Nb2Ti3C5 [#12], (100) facet, 8.9-Å-thick slab / HISS / electronic DOS in a window of about ±0.2 eV centered on the Fermi energy 0.222 states/eV per atom
ScHf2NiCu2Al3 [Amm2], neutral Cu vacancy, 36-atom cell / LDA / electronic DOS in a window of about ±0.4 eV centered on the Fermi energy 0.636 states/eV per atom
Mg2Rh2Al [P4/mbm] / r2SCAN / electronic DOS in a window of about ±0.2 eV centered on the Fermi energy 0.247 states/eV per atom
ScIrGa [#62], Ge_{Ga}, 1 of 8 replaced / r2SCAN+SOC / electronic DOS in a window of about ±0.4 eV centered on the Fermi energy 0.484 states/eV per atom
alpha-Li2IrO3 [C2/m], Hf substituting for Ir, 1 in 6 / HSE06 / computed widest band gap in the vicinity of the Fermi level 2.139 eV / computed energy of the lowest unoccupied state relative to the highest occupied state 0.000 eV; vs measured: undoped Li2IrO3 (C2/m): band gap = 0.34 eV (optical conductivity onset)
CaMoSiO5 [C2/c], neutral O vacancy (site 2 of 3), 32-atom cell / r2SCAN / computed widest band gap in the vicinity of the Fermi level 0.520 eV / computed energy of the lowest unoccupied state relative to the highest occupied state 0.122 eV
Lu4B3C4 [#10], N_{C} (site 2 of 2), 1 of 16 replaced / PBEsol / substitutional energy -2.58 eV
wurtzite-derived beryllium silicon nitride, (100) facet, 5.0-Å-thick slab / BEEF-vdW / ionisation energy 5.94 eV
YCuSi [#187], (11-20) facet, 8.1-Å-thick slab / r2SCAN+SOC / computed band gap 0.00 eV
Hf3N [#182], neutral Ne_{i}, 24-atom simulation cell / LDA+SOC (remark: doubtful: the average over energy may be far from the value at the Fermi level itself, and can even change the other way) / electronic DOS in a window of about ±0.4 eV centered on the Fermi energy 0.529 states/eV per atom
Ag2In3 [C2/m] / MACE-MPA-0 (machine-learned potential) / average volume per atom 22.5 Å3/atom
Ba3SrCu2As2O2 [Pm] / r2SCAN (remark: doubtful) / conduction-band effective mass 0.87 m_e
HfZrSn2S8 [C2/m], neutral Hf-on-Sn antisite, 24-atom cell / DSH+SOC / computed widest band gap in the vicinity of the Fermi level 1.235 eV / computed energy of the lowest unoccupied state relative to the highest occupied state 1.235 eV
CdCu2O3 [P2/m] / MACE-MPA-0 (machine-learned potential) / average volume per atom 12.1 Å3/atom
TiPt2Zn2 [#12], (100) facet, 9.2-Å-thick slab / HSE06 (remark: doubtful: it includes the strain energy of another functional's geometry) / surface energy per unit area 1.81 J m-2
La6CuSe5 [#12], neutral v_{Se} (site 1 of 3), 36-atom simulation cell / r2SCAN / electronic DOS in a window of about ±0.4 eV centered on the Fermi energy 0.683 states/eV per atom
TiMoAl4, (001) film, ~12 Å thick ({001} of the parent tetragonal lattice) / PBEsol / electronic DOS in a window of about ±0.2 eV centered on the Fermi energy 0.619 states/eV per atom / maximum site-projected spin moment 0.000 Bohr magnetons
In3AlN3As [#156], neutral As_{In} (site 2 of 3), 32-atom simulation cell / r2SCAN / electronic DOS in a window of about ±0.4 eV centered on the Fermi energy 0.078 states/eV per atom
chalcopyrite zinc germanium diphosphide [#122], Rh_{Ge}, 1 of 10 replaced / HSE06 / substitutional energy 0.91 eV
magnesium selenate (MgSeO4) [#62], Au_{Mg}, 1 of 8 replaced / HSE06 / substitutional energy 7.57 eV
Ba2MgSO6 [#225], (110) facet, 8.2-Å-thick slab / optB88-vdW / computed band gap 1.14 eV
TaNiGe [#62], (100) facet, 9.3-Å-thick slab / HSE06 / work function Φ 4.81 eV
dimagnesium titanate (Mg2TiO4) [#91], Au_{Mg} (4-fold site), 1 of 8 replaced / vdW-DF-cx (remark: doubtful: it includes the strain energy of another functional's geometry) / substitutional energy 7.37 eV
AgIn, (100) film, film thickness ~13 Å, plane indexed on the ordered lattice / HSE12s / work function Φ 3.97 eV
lanthanum metaborate (LaB3O6) [#15], H_{O} (site 1 of 3), 1 of 36 replaced / SevenNet-0 (machine-learned potential) / substitutional energy 4.26 eV
ScZrNi2 [Fm-3m], neutral Zr-on-Ni antisite, 32-atom cell / HSE06 / electronic DOS in a window of about ±0.4 eV centered on the Fermi energy 0.643 states/eV per atom
Ti4WCo3 [#123], (110) facet, 8.5-Å-thick slab / r2SCAN / surface energy per unit area 2.23 J m-2
Rb2MgCl2I2 [#139], (100) facet, 12.7-Å-thick slab / r2SCAN / ionisation energy 5.58 eV
Cd4ZnS5, (010) film, around 10 Å thick, {110} surface in the parent cubic setting, substitutional O on the outermost S sites / LDA / ionisation energy 5.76 eV
MnFe2Co3Ni6 [#10], Ag_{Fe}, 1 of 4 replaced / PBEsol / substitutional energy 1.58 eV
trilithium arsenide (Li3As) [#194], (0001) facet, 7.8-Å-thick slab / PBEsol / surface energy per unit area 0.48 J m-2
Hf2CSi [#194], (11-20) facet, 4.9-Å-thick slab / PBEsol / surface energy per unit area 2.52 J m-2